Calculated properties

| Formula | Space group | Case | Functional | Remark | Result | measured |
|---|---|---|---|---|---|---|
| Bi2SbTe3 | No. 164 | -1.6% biaxial strain in the (0001) plane | LDA | - | density of states within about 0.2 eV of the Fermi level 0.718 states/eV per atom | - |
| CoAu2CuSn4 | No. 10 | -0.75% uniaxial strain along [001] | GGA-PBEsol | - | density of states within about 0.2 eV of the Fermi level 0.501 states/eV per atom; energy relative to the unstrained cell 0.310 meV/atom; uniaxial stress, positive in tension -0.716 GPa | - |
| Fe3Sn | No. 194 | no spin | GGA-PBEsol | - | density of states within about 0.2 eV of the Fermi level 2.943 states/eV per atom | - |
| EuHfP2 | No. 166 | at 1.5 GPa | r²SCAN | doubtful | density of states within about 0.2 eV of the Fermi level 0.587 states/eV per atom; spin polarisation near the Fermi level 73.99 % | - |
| rock-salt lanthanum monotelluride | - | - | r²SCAN | - | density of states within about 0.2 eV of the Fermi level 0.671 states/eV per atom; mean Fermi velocity 6.729 10⁵ m/s | - |
| TiW3 | P2/m | - | GGA-PBEsol | - | density of states within about 0.2 eV of the Fermi level 0.917 states/eV per atom; mean Fermi velocity 3.954 10⁵ m/s | - |
| Pd2MnPt3Ni2 | No. 65 | on the lattice of Fe2MnPt3Ni2 | LDA | - | density of states within about 0.2 eV of the Fermi level 1.384 states/eV per atom; spin polarisation near the Fermi level -9.53 %; largest spin moment on one atom 3.117 μB | - |
| CoNi3Si4 | R3 | +2.25% shear strain between [0001] and [11-20] | LDA | - | density of states within about 0.2 eV of the Fermi level 0.263 states/eV per atom; energy relative to the unstrained cell 1.437 meV/atom; shear stress 1.838 GPa | - |
| MoPt5 | No. 8 | +1% biaxial strain in the (001) plane | LDA | - | density of states within about 0.2 eV of the Fermi level 0.961 states/eV per atom; energy relative to the unstrained cell 2.910 meV/atom; mean in-plane stress, positive in tension 3.312 GPa | - |
| PbSi5 | No. 156 | +2.4% uniaxial strain along [0001], other dimensions held | GGA-PBEsol | - | density of states within about 0.2 eV of the Fermi level 0.181 states/eV per atom; energy relative to the unstrained cell 5.591 meV/atom; uniaxial stress, positive in tension 3.075 GPa | - |
| NbMoO5 | Amm2 | - | GGA-PBE | - | density of states within about 0.2 eV of the Fermi level 0.257 states/eV per atom; spin polarisation near the Fermi level 25.18 % | - |
| MnFeTe2 | - | sheet, +1% uniaxial strain in its plane, at right angles to a shortest lattice vector | GGA-PBEsol | - | density of states within about 0.2 eV of the Fermi level 0.614 states/eV per atom; spin polarisation near the Fermi level 51.18 %; largest spin moment on one atom 2.084 μB; energy relative to the unstrained cell 0.089 meV/atom; uniaxial stress, positive in tension 0.056 N/m | - |
| Hf6CN3 | No. 6 | +1.5% biaxial strain in the (100) plane | LAK | - | density of states within about 0.2 eV of the Fermi level 0.317 states/eV per atom | - |
| CaCu5 | No. 191 | +1% biaxial strain in the (11-20) plane | GGA-PBE | - | density of states within about 0.2 eV of the Fermi level 0.420 states/eV per atom | - |
| nickel monoaluminide | No. 166 | on the lattice of NiPt | GGA-PBE | - | density of states within about 0.2 eV of the Fermi level 0.513 states/eV per atom; mean Fermi velocity 5.121 10⁵ m/s; largest spin moment on one atom 0.000 μB | - |
| ordered TiGe0.5Si0.5 | No. 21 | - | GGA-PBEsol | - | density of states within about 0.2 eV of the Fermi level 0.388 states/eV per atom; mean Fermi velocity 3.722 10⁵ m/s | - |
| Co3PtGeSi3 | No. 6 | on the lattice of Co3NiGeSi3 | GGA-PBE | - | density of states within about 0.2 eV of the Fermi level 0.308 states/eV per atom | - |
| TaMo | Pm-3m | - | LDA (VWN) | - | density of states within about 0.2 eV of the Fermi level 0.580 states/eV per atom; mean Fermi velocity 8.204 10⁵ m/s | - |
| B1 hafnium(IV) carbide | - | - | AM05 | - | density of states within about 0.2 eV of the Fermi level 0.144 states/eV per atom; shear modulus (Hill average) 195.3 GPa; Young's modulus (Hill average) 468.0 GPa; elastic constant C11 558.6 GPa; elastic constant C12 107.9 GPa; elastic constant C44 177.6 GPa | shear modulus = 193 GPa (300 K), Young's modulus = 480 GPa (ceramic), C11 = 500 GPa, C12 = 114 GPa (B1 NaCl, 298 K), C44 = 180 GPa (B1 NaCl, 298 K) |
| LaRu2Ge2 | No. 139 | at 8 GPa | r2SCAN+rVV10 | - | density of states within about 0.2 eV of the Fermi level 0.415 states/eV per atom | - |
| CdSnSe2 | P4mm | - | GGA-PBE | doubtful | density of states within about 0.2 eV of the Fermi level 0.210 states/eV per atom | - |
| CsCl-type LiMg | - | - | revPBE | - | density of states within about 0.2 eV of the Fermi level 0.424 states/eV per atom; mean Fermi velocity 9.185 10⁵ m/s | - |
| tungsten diarsenide | No. 12 | +1.5% uniaxial strain along [100] | r²SCAN | - | density of states within about 0.2 eV of the Fermi level 0.394 states/eV per atom | - |
| Ti2CO | No. 187 | - | PBEsol+U | - | density of states within about 0.2 eV of the Fermi level 0.306 states/eV per atom; mean Fermi velocity 3.200 10⁵ m/s | - |
| Sn2NO | No. 166 | - | GGA-PBE | - | density of states within about 0.2 eV of the Fermi level 0.445 states/eV per atom; mean Fermi velocity 6.513 10⁵ m/s | - |
| NbSnS3Se | No. 156 | - | LAK | - | density of states within about 0.2 eV of the Fermi level 0.489 states/eV per atom | - |
| VSeTe | No. 164 | - | PBE+D3(BJ) | doubtful | density of states within about 0.2 eV of the Fermi level 0.317 states/eV per atom; spin polarisation near the Fermi level -32.79 % | - |
| SrTiPt2Ga2 | Imm2 | at 1 GPa | GGA-PBE | - | density of states within about 0.2 eV of the Fermi level 0.696 states/eV per atom | - |
| tetragonal tungsten silicide | No. 139 | -1% biaxial strain in the (001) plane | GGA-PBE | - | density of states within about 0.2 eV of the Fermi level 0.094 states/eV per atom; energy relative to the unstrained cell 4.710 meV/atom; mean in-plane stress, positive in tension -5.287 GPa | - |
| AuTe2I | No. 51 | +2.4% biaxial strain in the (001) plane | GGA-PBE | doubtful | density of states within about 0.2 eV of the Fermi level 0.137 states/eV per atom | - |
| ScTaC2 | R-3m | +0.8% biaxial strain in the (0001) plane | GGA-PBEsol | - | density of states within about 0.2 eV of the Fermi level 0.149 states/eV per atom; energy relative to the unstrained cell 2.475 meV/atom; mean in-plane stress, positive in tension 4.234 GPa | - |
| Ti2WAl5 | No. 25 | -2% biaxial strain in the (001) plane | GGA-PBE | - | density of states within about 0.2 eV of the Fermi level 0.589 states/eV per atom | - |